Calculated properties

With PET-OMat-S (machine-learned potential), we obtain for rutile HfO₂ (space group P4₂/mnm, tetragonal) (-1.5% biaxial strain in the (001) plane) a lowest optical phonon at the zone centre (negative if imaginary) of 93.56 cm⁻¹.
Calculations on rhombohedral ordered Na₀.₅Li₀.₅NbO₃ (space group R3, rhombohedral) (+3% uniaxial strain along [0001]) with WC (remark: doubtful: the result may have an error that comes from the set-up or the analysis) yield a mean electron mass of 1.59 electron masses.
Calculations on tetragonal ordered PbZr₀.₅Ti₀.₅O₃ (space group P4/mmm, tetragonal) (at 5 GPa) with MACE-MPA-0 (machine-learned potential) yield a volume of 13 Å³ per atom.
With GW (G0W0@LDA), we obtain for ZrSe2 (space group P42/nmc) a theoretical band gap of 0.7 eV. As measured, ZrSe2 (P-3m1) has a band gap of 1.18 eV.
With DFT-PBEsol, we obtain for cubic PdCuNiSn (space group F4̄3m, cubic) a lattice constant a of 6.097 Å, a density of 10.18 g/cm³, a mean distance to the nearest neighbour of 2.640 Å, a shortest distance from Sn to its first shell of neighbours of 2.640 Å and a longest distance from Sn to its first shell of neighbours of 2.640 Å.
With r2SCAN+D3(BJ)-ATM, we obtain for Mg2SSe (space group P-4m2) a bulk modulus of 56 GPa.
With PET-OMat-S (machine-learned potential), we obtain for hexagonal KSn₂SbF₂ (space group P6̄m2, hexagonal) (at 2 GPa) a volume of 24 Å³ per atom.
Calculations on monoclinic ordered Ga₀.₅In₀.₅As₀.₂₅Sb₀.₇₅ (space group Pm, monoclinic) with MACE-MPA-0 (machine-learned potential) yield a shear modulus (Hill average) of 21.48 GPa, a Young's modulus (Hill average) of 55.62 GPa, a Poisson's ratio (Hill average) of 0.295, a Vickers hardness (empirical estimate) of 3.243 GPa, a longitudinal speed of sound in a polycrystal of 3.722 km/s and a transverse speed of sound in a polycrystal of 2.007 km/s.
With DFT (LDA), we obtain for rhombohedral ordered AlTe₀.₅Se₀.₅ (space group R3m, rhombohedral) a theoretical smallest direct gap of 1.171 eV.
Calculations on orthorhombic TaVO₄ (space group Cmmm, orthorhombic) with LDA+U (remark: not the ground state) yield a net moment of 0.0 μB per atom.
Calculations on InAlN2 (space group Cm) (-1.5% uniaxial strain along [100]) with DFT (LDA) yield a lattice constant a of 11.84 Å, a lattice constant b of 3.289 Å, a lattice constant c of 5.710 Å, a density of 5.697 g/cm³, a mean distance to the nearest neighbour of 1.940 Å and a shortest distance from In to its first shell of neighbours of 2.074 Å.
Calculations on GaAlNP (space group Pmm2) (+1% uniaxial strain along [100], other dimensions held) with TPSS yield a theoretical band gap of 0.0 eV.
With DFT-PBEsol, we obtain for hexagonal TaPbSe₂ (space group P6̄m2, hexagonal) (at 4 GPa) a density of states within about 0.2 eV of the Fermi level of 0.399 states/eV per atom, a mean Fermi velocity of 4.958 10⁵ m/s, a Drude plasma energy (mean over directions) of 4.312 eV, a Drude plasma energy (in the basal plane) of 5.028 eV, a Drude plasma energy (along c) of 2.283 eV and a resistivity times mean free path, ρλ (mean over directions) of 17.85 10⁻¹⁶ Ω m².
With DFT-r2SCAN, we obtain for orthorhombic LuYZrTa (space group Pmm2, orthorhombic) (at 2 GPa) a lattice constant a of 3.228 Å, a lattice constant b of 5.109 Å, a lattice constant c of 5.836 Å, a density of 9.248 g/cm³, a mean distance to the nearest neighbour of 3.077 Å and a shortest distance from Zr to its first shell of neighbours of 2.998 Å.
Calculations on HfZrTiO6 (space group Imm2) with DFT-PBEsol (remark: doubtful) yield a mean electron mass of 1.58 electron masses.
Calculations on cubic SrZrPt₄ (space group F4̄3m, cubic) with PET-MAD-S 1.6 (machine-learned potential) yield a volume of 19 Å³ per atom.
With PET-MAD-S 1.6 (machine-learned potential), we obtain for Mg3GaC (space group Pm-3m) a longitudinal speed of sound in a polycrystal of 6.313 km/s, a transverse speed of sound in a polycrystal of 3.509 km/s and an elastic Debye temperature of 455.4 K.
Calculations on a sheet of TiGeS₂Se₂ with MACE-MPA-0 (machine-learned potential) yield a mean in-plane Young's modulus of the sheet of 56.07 N/m.
Calculations on tetragonal Hf₃NbO₈ (space group I4̄2m, tetragonal) with DFT-PBE yield a lowest optical phonon at the zone centre (negative if imaginary) of -58.32 cm⁻¹.
Calculations on rhombohedral Li₈VO₆ (space group R3̄, rhombohedral) with DFT-r2SCAN yield a net moment of 0.1 μB per atom.
Calculations on Gd2Fe5B2C2 (space group C2/m) with PBE+U yield a largest spin moment on one atom of 7.030 μB.
Calculations on cubic CuPdNiGa (space group F4̄3m, cubic) with DFT-PBE yield a volume of 13 Å³ per atom.
With rev-vdW-DF2, we obtain for monoclinic PbSi₂S (space group Cm, monoclinic) (at 3 GPa) a volume of 21 Å³ per atom.
Calculations on monoclinic La₅LuO₉ (space group Cm, monoclinic) with DFT-PBE yield a theoretical smallest direct gap of 3.943 eV.
With HSEsol, we obtain for double perovskite Sr₂MgMoO₆ (space group I4/m, tetragonal) (+1.2% uniaxial strain along [100]) a theoretical band gap of 3.5 eV. In experiments on unstrained Sr2MgMoO6 (I4/m), the band gap is 2.7 eV (powder, diffuse reflectance).
Calculations on orthorhombic Cd₃Pb₅O₈ (space group Imm2, orthorhombic) with DFT (LDA) yield a mean electron mass of 0.45 electron masses.
With DFT (LDA), we obtain for hexagonal VNb₂N₃ (space group P6̄m2, hexagonal) an energy of formation of -1.5 eV per atom.
With DFT-PBE, we obtain for Ba3Ni4Pb4 (space group I-43m) a lattice constant a of 8.275 Å.
With DFT-PBEsol, we obtain for layered perovskite Sr₂MoO₄ (+3% biaxial strain in the (001) plane, other dimensions held) a density of states within about 0.2 eV of the Fermi level of 0.495 states/eV per atom and a mean in-plane stress, positive in tension of 9.361 GPa.
Calculations on trigonal TlIn₂P₃ (space group P3m1, trigonal) (+3% uniaxial strain along [1-100]) with DFT-PBEsol yield a lattice constant a of 4.272 Å, a lattice constant c of 10.20 Å, a density of 5.545 g/cm³, a mean distance to the nearest neighbour of 2.559 Å, a shortest distance from P to its first shell of neighbours of 2.544 Å and a longest distance from P to its first shell of neighbours of 2.603 Å.
Calculations on tetragonal ordered Ba₀.₅Ca₀.₅HfO₃ (space group P4mm, tetragonal) with DFT-PBE yield a mean electron mass of 0.56 electron masses.
With MS2, we obtain for A-type Y₂O₃ (+2% biaxial strain in the (11-20) plane) an energy relative to the unstrained cell of 6.314 meV/atom and a mean in-plane stress, positive in tension of 3.968 GPa.